crystal & symmetry & case & experiment & method & remark & result \\
\hline
Al2SeS & P-6m2 & - & - & PBE+D3(BJ) & - & elastic constant C13 10.26 GPa; elastic constant C33 36.25 GPa; elastic constant C44 9.17 GPa; Poisson's ratio (Hill average) 0.248 \\
Mg2Pb & Fm-3m & +3% uniaxial strain along [001] & - & DFT-PBE & - & calculated band gap 0.0 eV \\
Ga2In5SbAs6 & R3m & - & - & DFT-PBEsol & - & calculated band gap 0.0 eV \\
Sn3HfO8 & Cmmm & P = 4.5 GPa & - & DFT (LDA) & - & calculated band gap 1.1 eV \\
NiTi2 & Fd-3m & - & - & DFT-r2SCAN & - & density of states within about 0.4 eV of the Fermi level 1.299 states/eV per atom \\
NaCuH2O2 & C2 & - & - & DFT-PBEsol & - & formation energy -1.0 eV/atom \\
B2 CoAl & Pm-3m & - & - & DFT-PBEsol & - & density of states within about 0.2 eV of the Fermi level 0.406 states/eV per atom \\
WMoTe4 & P21/m & +0.75% shear strain between [100] and [010] & - & optB88-vdW & - & density of states within about 0.4 eV of the Fermi level 0.328 states/eV per atom \\
GaCa2LiO4 & P4/mmm & - & - & MACE-MPA-0 (machine-learned potential) & without LO-TO splitting & highest zone-center phonon frequency 560 cm-1 \\
FeNa2O3 & Cmc2_1 & biaxially strained by +1% in the (001) plane, cell otherwise fixed & - & PBE0 & doubtful: the step to a band edge, which was taken from another method's bands, may not hold here & calculated band gap 2.9 eV \\
cubic boron arsenide & - & - & volume = 13.63 Å³/atom (diffraction) & DFT-PBE & - & volume 14 Å³/atom \\
Ga2In2N3As & P3m1 & P = 2 GPa & - & PBE+D3(BJ) & doubtful: the k-mesh, or the interpolation on it, may be too coarse & density of states within about 0.2 eV of the Fermi level 0.217 states/eV per atom \\
AuPt2Fe & P4/mmm & - & - & DFT-PBEsol & not the ground state & bulk modulus 229 GPa \\
SnSi2 & P3m1 & - & - & DFT (LDA) & - & volume 24 Å³/atom \\
Zn2MgO3 & Cmc2_1 & ordered Cmc21 structure with 44% unlike-atom pairs & - & DFT-PBEsol & - & volume 12 Å³/atom \\
Ge4Se3Te & Pm & (001) in-plane biaxial strain of -3.6% & - & r2SCAN+rVV10 & - & lattice constant a 4.418 Å; lattice constant b 3.752 Å; lattice constant c 11.39 Å; density 5.763 g/cm³; mean distance to the nearest neighbour 2.560 Å; shortest distance from Te to its first shell of neighbours 2.687 Å \\